Relaxed structures from a DFT study of interstitial Ti in BN (F-43m)

They can include metastable forms and reference structures, such as a clean host or a free molecule. Learned potentials proposed many of the starting structures, and made any amorphous part.

A periodic cell (B64N64Ti), relaxed in r2SCAN with forces of up to 0.43 eV/Å left:
129
Lattice="-7.2194 0 7.2194 0 7.2194 7.2194 -7.2194 7.2194 0" pbc="T T T"
B -5.683 6.936 1.608
B -3.6 1.798 1.807
B -3.609 5.398 1.798
B -7.22 9.01 1.798
N -2.7 2.7 2.705
N -4.504 4.511 2.704
N -6.344 6.274 2.72
N -8.108 8.115 2.704
B -7.179 3.625 3.634
B -3.602 3.604 3.612
B -8.993 5.439 3.633
B -5.389 5.42 3.619
B -7.199 7.229 3.617
B -9.015 9.017 3.611
B -7.21 10.806 3.594
N -4.504 2.698 4.516
N -6.285 4.523 4.529
N -2.709 4.502 4.506
N -8.096 6.334 4.528
N -4.495 6.331 4.51
N -9.92 8.115 4.516
N -6.288 8.123 4.51
N -8.118 9.911 4.506
B -8.993 3.626 5.448
B -5.389 3.611 5.426
B -7.192 5.427 5.435
B -3.604 5.409 5.418
B -0.03 5.369 5.377
B -9.008 7.229 5.427
B -5.396 7.223 5.418
B -1.806 7.209 5.41
B -10.829 9.009 5.405
B -7.21 9.015 5.416
B -9.034 10.806 5.416
B -5.41 10.812 5.41
N -11.822 8.016 6.164
N -6.343 2.713 6.28
N -8.095 4.523 6.34
N -4.496 4.504 6.337
N -9.906 6.275 6.279
N -6.296 6.323 6.329
N -2.704 6.307 6.312
N -8.115 8.124 6.336
N -4.495 8.124 6.321
N -9.933 9.904 6.34
N -6.313 9.914 6.312
N -8.135 11.704 6.302
B -5.679 1.603 6.945
B -11.014 6.941 6.948
B -7.199 3.611 7.237
B -9.008 5.42 7.237
B -5.395 5.41 7.232
B -0.085 7.145 7.153
B -7.21 7.224 7.232
B -3.6 7.213 7.221
B -5.406 9.02 7.221
B -1.798 9.015 7.219
B -7.217 10.814 7.216
B -3.604 10.82 7.219
B -5.473 12.534 7.152
B -9.026 12.621 7.217
B -8.987 9.055 7.277
B -10.783 10.85 7.276
N -11.823 6.158 8.018
N -13.679 8.015 8.019
N -8.108 2.699 8.12
N -9.92 4.511 8.12
N -6.288 4.504 8.13
N -8.115 6.33 8.13
N -4.495 6.316 8.131
N -6.303 8.125 8.13
N -2.696 8.116 8.122
N -4.502 9.922 8.122
N -8.073 9.967 8.14
N -6.334 11.693 8.106
N -9.872 11.764 8.141
N -8.146 13.504 8.107
Ti -11.641 8.197 8.205
N -9.733 8.319 8.326
N -11.521 10.105 8.324
B -9.015 3.604 9.024
B -7.21 5.409 9.023
B -5.406 7.213 9.027
B -7.195 9.035 9.043
B -5.407 10.821 9.023
B -10.804 12.644 9.043
B -7.234 12.604 9.022
B -9.017 14.431 9.024
B -8.988 7.268 9.062
B -12.57 10.85 9.062
B -8.943 10.895 9.062
B -10.548 9.287 9.299
N -8.118 4.501 9.917
N -9.934 6.335 9.91
N -6.312 6.306 9.92
N -4.502 8.116 9.928
N -13.503 9.904 9.91
N -6.294 9.934 9.938
N -9.905 13.544 9.939
N -8.073 8.134 9.972
N -11.704 11.764 9.973
N -8.077 11.76 9.954
N -11.52 8.318 10.112
N -9.752 10.087 10.095
B -9.032 5.41 10.814
B -7.217 7.209 10.821
B -5.408 9.016 10.828
B -12.629 12.621 10.821
B -10.822 14.431 10.828
B -10.783 7.268 10.859
B -12.571 9.054 10.858
B -8.943 9.052 10.905
B -10.785 10.895 10.904
N -8.133 6.297 11.711
N -6.334 8.102 11.698
N -13.541 11.704 11.711
N -11.736 13.504 11.698
N -9.872 8.134 11.772
N -8.077 9.949 11.768
N -11.705 9.966 11.771
N -9.889 11.762 11.768
B -5.473 7.146 12.54
B -7.234 9.015 12.613
B -10.822 12.605 12.612
B -10.804 9.035 12.652
N -8.145 8.1 13.511
N -11.737 11.693 13.51
N -13.585 13.472 13.476
N -9.905 9.933 13.55

A periodic cell (B64N64Ti, net moment 2 μB), relaxed in r2SCAN with forces of up to 0.33 eV/Å left:
129
Lattice="-7.2194 0 7.2194 0 7.2194 7.2194 -7.2194 7.2194 0" pbc="T T T"
B -3.602 3.601 0.002
B -5.708 6.941 1.628
B -3.6 1.799 1.807
B -0.014 1.793 1.802
B -5.407 3.601 1.805
B -1.795 3.604 1.808
B -3.605 5.393 1.806
N -2.7 2.7 2.706
N -4.504 4.508 2.707
N -6.36 6.263 2.724
N -8.114 8.115 2.707
B -5.405 1.799 3.611
B -7.184 3.623 3.63
B -3.601 3.605 3.613
B -8.996 5.436 3.631
B -5.391 5.419 3.618
B -10.819 7.214 3.611
B -7.202 7.228 3.619
B -9.014 9.018 3.612
N -4.503 2.702 4.516
N -6.288 4.521 4.527
N -2.705 4.503 4.506
N -8.098 6.331 4.527
N -4.495 6.329 4.508
N -9.917 8.117 4.516
N -6.288 8.121 4.507
N -8.114 9.912 4.505
B -8.996 3.623 5.445
B -5.389 3.616 5.423
B -7.191 5.427 5.434
B -3.604 5.41 5.414
B -0.024 5.373 5.379
B -8.999 7.233 5.42
B -5.394 7.222 5.414
B -1.807 7.21 5.41
B -10.821 9.018 5.406
B -7.205 9.015 5.413
B -9.028 10.808 5.416
B -5.408 10.814 5.411
N -11.794 8.041 6.185
N -6.354 2.721 6.278
N -8.098 4.522 6.338
N -4.496 4.506 6.331
N -9.895 6.274 6.283
N -6.295 6.322 6.326
N -2.705 6.307 6.312
N -8.108 8.123 6.329
N -4.495 8.124 6.32
N -9.926 9.909 6.335
N -6.309 9.915 6.312
N -8.129 11.708 6.303
B -5.704 1.644 6.974
B -10.948 6.951 6.983
B -7.207 3.617 7.24
B -8.998 5.411 7.242
B -5.395 5.41 7.228
B -0.093 7.144 7.153
B -7.205 7.222 7.228
B -3.6 7.213 7.22
B -5.404 9.019 7.22
B -1.801 9.016 7.219
B -7.216 10.812 7.215
B -5.468 12.536 7.16
B -9.028 12.621 7.216
B -8.987 9.05 7.267
B -10.783 10.851 7.272
N -11.803 6.154 8.03
N -13.709 8.023 8.019
N -8.114 2.702 8.122
N -9.916 4.508 8.123
N -6.29 4.506 8.128
N -8.108 6.325 8.129
N -4.495 6.316 8.129
N -6.302 8.123 8.129
N -2.697 8.117 8.122
N -4.501 9.923 8.123
N -8.075 9.96 8.137
N -6.332 11.695 8.109
N -9.874 11.765 8.137
N -8.15 13.503 8.106
Ti -11.708 8.172 8.222
N -9.741 8.286 8.286
N -11.525 10.111 8.305
B -7.206 5.408 9.024
B -5.404 7.213 9.027
B -7.196 9.033 9.04
B -10.804 12.642 9.041
B -7.242 12.598 9.024
B -9.021 14.43 9.024
B -8.987 7.262 9.054
B -12.568 10.85 9.053
B -8.952 10.886 9.057
B -10.577 9.259 9.267
N -8.114 4.501 9.918
N -9.929 6.333 9.911
N -6.309 6.309 9.923
N -4.501 8.117 9.93
N -13.5 9.902 9.907
N -6.294 9.932 9.939
N -9.907 13.544 9.94
N -8.074 8.132 9.968
N -11.705 11.766 9.971
N -8.085 11.754 9.952
N -11.498 8.33 10.133
N -9.761 10.071 10.072
B -9.029 5.41 10.814
B -7.215 7.209 10.823
B -14.425 10.805 10.813
B -12.627 12.623 10.824
B -10.783 7.272 10.859
B -12.562 9.048 10.858
B -8.953 9.051 10.893
B -10.786 10.885 10.893
N -8.129 6.299 11.713
N -6.327 8.105 11.71
N -13.536 11.707 11.712
N -11.732 13.512 11.71
N -9.868 8.131 11.775
N -8.082 9.947 11.762
N -11.705 9.969 11.774
N -9.891 11.758 11.764
B -5.46 7.158 12.555
B -7.242 9.015 12.608
B -10.825 12.6 12.61
B -10.804 9.034 12.65
N -8.148 8.101 13.509
N -11.734 11.698 13.513
N -13.576 13.48 13.484
N -9.906 9.934 13.551

A periodic cell (B64N64Ti, charge +4), relaxed in r2SCAN with forces of up to 0.48 eV/Å left:
129
Lattice="-7.2194 0 7.2194 0 7.2194 7.2194 -7.2194 7.2194 0" pbc="T T T"
B -1.805 1.802 0.048
B -3.612 3.627 0.034
B -1.812 0.047 1.818
B -3.599 1.818 1.839
B -5.271 3.629 1.829
B -1.794 3.619 1.826
B -7.229 5.597 1.753
N -2.703 2.719 2.728
N -4.488 4.535 2.727
N -6.315 6.336 2.716
N -8.119 8.133 2.723
B -3.631 0.031 3.64
B -3.584 3.619 3.637
B 0 3.619 3.619
B -1.8 5.42 3.624
B -5.34 5.481 3.63
B -3.609 7.229 3.621
B -7.208 7.254 3.615
B -9.019 9.038 3.625
B -5.389 1.79 3.692
B -9.145 5.546 3.654
Ti -7.528 3.932 4.04
N -4.507 2.722 4.536
N -2.706 4.523 4.529
N -8.101 6.3 4.509
N -4.483 6.361 4.53
N -9.924 8.128 4.528
N -6.316 8.131 4.523
N -8.122 9.935 4.523
N -6.086 4.673 4.683
B -1.811 3.615 5.409
B -10.837 5.441 5.442
B -3.596 5.431 5.438
B -12.625 7.224 5.436
B -9.042 7.238 5.442
B -1.812 7.216 5.439
B -5.402 7.253 5.436
B -10.824 9.025 5.436
B -7.224 9.029 5.406
B -3.633 9.021 5.436
B -7.221 1.739 5.496
B -5.339 3.622 5.495
B -7.157 5.519 5.535
N -6.314 2.716 6.33
N -8.099 4.502 6.313
N -9.922 6.322 6.325
N -2.712 6.331 6.336
N -11.728 8.127 6.33
N -8.122 8.129 6.33
N -4.521 8.141 6.345
N -9.923 9.934 6.333
N -6.313 9.934 6.311
N -8.129 11.749 6.313
N -4.481 4.526 6.367
N -6.298 6.372 6.379
B -7.222 10.841 7.075
B -7.217 0.027 7.231
B -3.625 3.618 7.232
B -9.03 5.43 7.242
B -1.822 5.442 7.214
B -12.584 5.474 7.183
B -10.829 7.232 7.229
B -3.614 7.235 7.245
B -12.628 9.028 7.241
B -9.074 8.984 7.181
B -5.415 9.036 7.237
B -7.202 3.603 7.255
B -5.4 5.426 7.267
B -7.225 7.233 7.254
N -8.118 2.716 8.139
N -9.919 4.523 8.132
N -6.314 4.52 8.139
N -11.729 6.324 8.129
N -8.121 6.319 8.131
N -13.532 8.133 8.134
N -9.922 8.13 8.131
N -6.321 8.13 8.146
N -11.733 9.932 8.133
N -4.509 9.941 8.145
N -8.106 9.959 8.144
N -6.34 11.726 8.144
N -9.969 11.752 8.103
N -8.132 13.591 8.103
N -4.516 6.34 8.152
N -2.719 8.137 8.152
B -10.803 5.436 9.032
B -7.218 5.415 9.045
B -3.645 5.433 9.037
B -9.035 7.201 9.032
B -12.621 7.251 9.027
B -7.23 8.891 9.048
B -14.432 9.04 9.041
B -10.852 9.022 9.027
B -12.639 10.833 9.041
B -9.196 10.848 8.972
B -7.21 10.83 9.029
B -5.416 7.22 9.058
N -8.199 11.818 9.681
N -8.12 4.521 9.941
N -9.925 6.325 9.936
N -6.317 6.324 9.946
N -11.73 8.13 9.934
N -8.134 8.107 9.946
N -13.535 9.937 9.939
N -9.935 9.934 9.935
N -6.357 9.979 9.905
N -11.732 11.74 9.942
N -9.951 13.572 9.932
N -4.531 8.152 9.955
B -12.636 9.038 10.834
B -9.078 8.961 10.849
B -10.853 10.828 10.834
B -12.638 12.639 10.845
B -7.218 7.203 10.856
N -8.123 6.327 11.749
N -9.959 8.104 11.748
N -11.729 9.936 11.742
N -13.534 11.742 11.742
N -9.899 11.72 11.728
N -11.727 13.543 11.748
N -6.322 8.128 11.754
N -8.273 9.706 11.903
B -7.215 5.431 12.628
B -12.628 10.843 12.624
B -9.117 10.778 12.755
N -11.73 11.742 13.549
N -8.126 8.102 13.585
N -9.971 9.918 13.598
N -13.534 13.542 13.552

A periodic cell (B64N64Ti, charge +2), relaxed in r2SCAN with forces of up to 0.60 eV/Å left:
129
Lattice="-7.2194 0 7.2194 0 7.2194 7.2194 -7.2194 7.2194 0" pbc="T T T"
B -1.75 0.041 1.73
B -3.581 1.871 1.73
B -5.42 3.62 1.8
B -7.222 5.421 1.8
N -2.697 2.732 2.681
N -4.517 4.519 2.694
N -6.324 6.325 2.694
N -8.109 8.144 2.68
B -3.235 0.388 3.366
B -5.42 1.841 3.615
B -1.757 1.864 3.594
B -3.614 3.627 3.593
B -0.06 3.563 3.594
B -8.999 5.421 3.614
B -5.42 5.422 3.596
B -1.823 5.419 3.595
B -7.214 7.229 3.594
N -4.512 2.717 4.498
N -6.324 4.519 4.495
N -2.714 4.517 4.498
N -8.124 6.329 4.499
N -4.519 6.324 4.497
N -6.324 8.129 4.498
N -9.862 8.199 4.525
N -8.128 9.933 4.506
B -3.619 1.835 5.423
B -5.425 3.618 5.397
B -1.816 3.623 5.41
B -7.224 5.417 5.398
B -3.617 5.423 5.393
B -0.029 5.424 5.423
B -9.007 7.223 5.422
B -5.42 7.225 5.394
B -7.22 9.025 5.41
B -5.417 10.813 5.422
B -10.801 5.387 5.563
B -12.674 7.261 5.563
N -6.323 2.711 6.293
N -8.131 4.518 6.293
N -4.519 4.517 6.296
N -6.325 6.323 6.297
N -2.711 6.325 6.298
N -8.122 8.131 6.31
N -4.517 8.131 6.296
N -9.931 9.94 6.31
N -6.324 9.928 6.31
N -8.133 11.736 6.311
N -9.886 6.33 6.357
N -11.731 8.175 6.358
B -5.421 1.823 7.219
B -7.237 3.605 7.178
B -3.621 3.607 7.193
B -9.02 5.42 7.218
B -5.437 5.404 7.172
B -1.799 5.427 7.194
B -10.823 7.238 7.239
B -7.237 7.22 7.193
B -3.599 7.244 7.172
B -0.018 7.227 7.218
B -9.03 9.033 7.218
B -5.414 9.043 7.193
B -7.226 10.834 7.22
B -3.615 10.824 7.219
B -5.432 12.63 7.239
N -8.128 2.714 8.091
N -9.931 4.516 8.107
N -6.339 4.504 8.076
N -11.738 6.325 8.114
N -8.133 6.321 8.1
N -4.518 6.324 8.079
N -13.544 8.13 8.106
N -9.925 8.136 8.126
N -6.334 8.14 8.091
N -2.696 8.144 8.076
N -11.739 9.929 8.101
N -8.128 9.932 8.119
N -4.515 9.939 8.102
N -9.922 11.728 8.092
N -6.33 11.731 8.125
N -8.122 13.545 8.101
B -5.455 3.557 8.949
B -7.285 5.387 8.95
B -3.58 5.389 8.892
B -5.455 7.26 8.889
B -7.221 1.809 8.992
B -9.033 3.62 8.993
B -10.835 5.421 9.012
B -12.64 7.227 9.014
B -9.034 7.224 9.019
B -10.836 9.028 9.019
B -7.232 9.038 9.025
B -9.022 10.829 9.024
N -8.147 4.504 9.9
N -9.933 6.322 9.913
N -6.406 6.284 9.858
N -11.737 8.129 9.914
N -8.126 8.127 9.919
N -4.477 8.212 9.859
N -13.557 9.916 9.9
N -9.935 9.937 9.919
N -6.319 9.929 9.92
N -11.777 11.654 9.859
N -8.13 11.739 9.921
N -9.849 13.583 9.859
B -5.8 5.041 10.585
Ti -4.519 6.326 10.598
B -10.836 7.225 10.817
B -7.256 7.227 10.833
B -12.643 9.019 10.813
B -9.031 9.031 10.823
B -10.835 10.806 10.834
B -7.224 10.835 10.823
N -8.13 6.318 11.718
N -9.932 8.129 11.715
N -6.298 8.103 11.716
N -11.744 9.93 11.717
N -8.128 9.934 11.716
N -13.613 11.668 11.742
N -9.957 11.764 11.716
N -11.737 13.543 12.242
B -9.032 7.23 12.617
B -10.831 9.03 12.617
B -7.224 9.032 12.62
B -9.031 10.837 12.62
N -8.124 8.129 13.511
N -9.932 9.937 13.512
N -11.744 11.691 13.577
N -13.589 13.537 13.576
B -9.018 9.043 14.396

A periodic cell (B64N64Ti, charge -1, net moment 1 μB), relaxed in r2SCAN with forces of up to 0.42 eV/Å left:
129
Lattice="-7.2194 0 7.2194 0 7.2194 7.2194 -7.2194 7.2194 0" pbc="T T T"
B -5.679 6.939 1.615
B -3.6 1.799 1.807
B -3.614 5.403 1.794
B -7.215 9.004 1.794
N -2.7 2.699 2.705
N -4.505 4.509 2.706
N -6.351 6.268 2.723
N -8.11 8.114 2.706
B -7.182 3.625 3.633
B -3.605 3.605 3.613
B -8.994 5.437 3.633
B -5.393 5.422 3.617
B -7.197 7.226 3.617
B -9.015 9.014 3.612
N -4.505 2.7 4.515
N -6.287 4.522 4.529
N -2.709 4.502 4.507
N -8.097 6.332 4.529
N -4.497 6.33 4.509
N -9.919 8.114 4.515
N -6.289 8.121 4.509
N -8.117 9.91 4.506
B -8.993 3.625 5.445
B -5.393 3.609 5.43
B -7.192 5.427 5.435
B -3.607 5.409 5.417
B -0.027 5.372 5.379
B -9.01 7.226 5.43
B -5.396 7.223 5.415
B -1.806 7.212 5.411
B -10.833 9.005 5.41
B -7.21 9.012 5.416
B -9.036 10.803 5.42
B -5.407 10.813 5.411
N -11.82 8.017 6.151
N -6.35 2.715 6.274
N -8.096 4.523 6.338
N -4.497 4.504 6.336
N -9.903 6.268 6.274
N -6.296 6.323 6.329
N -2.706 6.307 6.312
N -8.115 8.122 6.335
N -4.495 8.124 6.322
N -9.934 9.904 6.341
N -6.312 9.913 6.312
N -8.133 11.705 6.303
B -5.677 1.607 6.95
B -11.011 6.942 6.951
B -7.197 3.609 7.234
B -9.009 5.422 7.234
B -5.396 5.407 7.23
B -0.081 7.15 7.157
B -7.212 7.223 7.231
B -3.6 7.212 7.22
B -5.407 9.019 7.22
B -1.796 9.015 7.218
B -7.216 10.813 7.219
B -3.604 10.823 7.218
B -5.469 12.538 7.157
B -9.025 12.622 7.219
B -8.994 9.051 7.288
B -10.786 10.844 7.288
N -11.822 6.144 8.022
N -13.693 8.015 8.022
N -8.109 2.7 8.119
N -9.919 4.509 8.119
N -6.288 4.504 8.128
N -8.115 6.33 8.128
N -4.495 6.316 8.13
N -6.303 8.125 8.13
N -2.697 8.117 8.122
N -4.502 9.922 8.123
N -8.068 9.97 8.14
N -6.335 11.691 8.108
N -9.869 11.77 8.14
N -8.148 13.503 8.108
Ti -11.662 8.176 8.185
N -9.717 8.336 8.34
N -11.501 10.121 8.341
B -9.014 3.604 9.022
B -7.21 5.409 9.02
B -5.407 7.213 9.027
B -7.198 9.036 9.044
B -5.409 10.823 9.023
B -10.802 12.641 9.043
B -7.233 12.606 9.025
B -9.016 14.429 9.023
B -8.995 7.281 9.058
B -12.557 10.843 9.057
B -8.949 10.889 9.066
B -10.57 9.269 9.276
N -8.118 4.501 9.916
N -9.935 6.337 9.909
N -6.312 6.307 9.919
N -4.502 8.117 9.927
N -13.501 9.903 9.909
N -6.293 9.934 9.939
N -9.905 13.545 9.939
N -8.069 8.133 9.976
N -11.705 11.77 9.976
N -8.08 11.759 9.955
N -11.502 8.337 10.127
N -9.756 10.082 10.09
B -9.035 5.413 10.81
B -7.216 7.212 10.821
B -5.409 9.016 10.83
B -14.425 10.802 10.81
B -12.626 12.622 10.821
B -10.822 14.429 10.83
B -10.788 7.281 10.852
B -12.558 9.05 10.852
B -8.95 9.057 10.898
B -10.781 10.889 10.898
N -8.133 6.298 11.711
N -6.334 8.102 11.696
N -13.54 11.705 11.711
N -11.736 13.504 11.696
N -9.869 8.134 11.776
N -8.079 9.949 11.765
N -11.705 9.97 11.776
N -9.889 11.759 11.765
B -5.467 7.151 12.546
B -10.803 9.036 12.649
B -7.232 9.018 12.614
B -10.82 12.606 12.614
N -8.147 8.102 13.509
N -11.736 11.691 13.509
N -13.584 13.472 13.478
N -9.905 9.934 13.551

A periodic cell (B64N64Ti, charge +1, net moment 1 μB), relaxed in r2SCAN with forces of up to 0.71 eV/Å left:
129
Lattice="-7.2194 0 7.2194 0 7.2194 7.2194 -7.2194 7.2194 0" pbc="T T T"
B -3.556 1.755 1.8
B -9.014 7.218 1.817
N -4.323 4.339 2.538
N -2.657 2.656 2.697
N -8.116 8.122 2.712
N -6.302 6.436 2.791
Ti -6.178 4.451 3.013
B -3.561 3.563 3.568
B -9.029 5.405 3.628
B -1.798 5.394 3.603
B -10.816 7.202 3.614
B -7.251 7.274 3.648
B -9.009 9.011 3.612
B -7.209 10.818 3.609
B -5.506 5.846 4.032
N -4.531 2.721 4.482
N -2.703 4.499 4.499
N -8.127 6.322 4.528
N -9.929 8.118 4.509
N -6.31 8.146 4.542
N -8.113 9.918 4.513
N -4.391 6.43 4.604
N -6.188 4.791 4.812
B -7.198 1.785 5.412
B -3.618 1.803 5.405
B -9.001 3.599 5.406
B -10.814 5.404 5.412
B -3.564 5.411 5.441
B -9.037 7.22 5.421
B -7.222 9.027 5.427
B -9.024 10.814 5.404
B -7.208 12.617 5.408
B -5.384 3.661 5.461
B -7.24 5.478 5.528
B -5.398 7.284 5.497
N -6.306 2.717 6.301
N -8.117 4.507 6.323
N -9.925 6.307 6.315
N -2.673 6.306 6.325
N -11.731 8.113 6.308
N -8.128 8.115 6.317
N -4.479 8.13 6.334
N -9.933 9.918 6.303
N -6.304 9.913 6.318
N -8.114 11.713 6.311
N -4.464 4.52 6.352
N -6.314 6.376 6.393
B -8.989 1.79 7.215
B -10.766 3.591 7.176
B -7.203 3.607 7.216
B -12.607 5.413 7.202
B -9.012 5.4 7.215
B -5.397 5.423 7.246
B -14.41 7.22 7.205
B -10.829 7.207 7.217
B -7.221 7.221 7.243
B -3.581 7.204 7.23
B -12.623 9.021 7.211
B -9.038 9.003 7.201
B -5.4 8.984 7.197
B -10.82 10.82 7.222
B -7.226 10.791 7.197
B -9.025 12.612 7.201
N -4.436 9.833 8.034
N -8.094 2.693 8.112
N -9.882 4.492 8.085
N -6.302 4.505 8.123
N -11.727 6.299 8.128
N -8.123 6.303 8.121
N -4.486 6.309 8.132
N -13.52 8.111 8.121
N -9.931 8.103 8.112
N -6.308 8.088 8.101
N -2.671 8.096 8.118
N -11.725 9.915 8.116
N -8.13 9.892 8.095
N -9.924 11.714 8.108
N -6.295 11.706 8.086
N -8.122 13.542 8.099
B -5.218 10.694 8.837
B -7.339 12.642 8.917
B -8.995 3.588 9.013
B -10.788 5.379 8.997
B -7.212 5.402 9.021
B -12.599 7.235 9.039
B -9.034 7.184 9.018
B -5.399 7.199 9.023
B -7.239 8.929 8.965
B -14.421 9.018 9.024
B -10.829 9.008 9.017
B -12.622 10.819 9.023
B -9.064 10.778 8.979
B -10.814 12.618 9.028
N -6.346 9.725 9.846
N -8.109 4.496 9.92
N -9.925 6.291 9.922
N -6.303 6.298 9.921
N -11.711 8.121 9.934
N -8.137 8.068 9.91
N -4.486 8.097 9.92
N -13.523 9.916 9.926
N -9.933 9.895 9.914
N -11.717 11.719 9.924
N -8.193 11.68 9.863
N -9.906 13.522 9.929
B -7.456 10.467 10.654
B -10.784 7.233 10.831
B -7.214 7.188 10.821
B -12.62 9.028 10.836
B -9.048 8.964 10.823
B -5.406 8.964 10.827
B -10.82 10.813 10.822
B -12.622 12.618 10.828
N -8.11 6.295 11.725
N -9.906 8.104 11.729
N -6.307 8.092 11.728
N -8.161 9.845 11.743
N -11.711 9.918 11.732
N -13.523 11.716 11.731
N -9.91 11.714 11.725
N -11.718 13.519 11.728
B -8.995 7.202 12.632
B -10.801 9.017 12.63
B -12.619 10.816 12.631
B -12.622 14.421 12.63
N -8.092 8.106 13.533
N -9.887 9.911 13.516
N -11.71 11.714 13.53
N -13.522 13.519 13.532
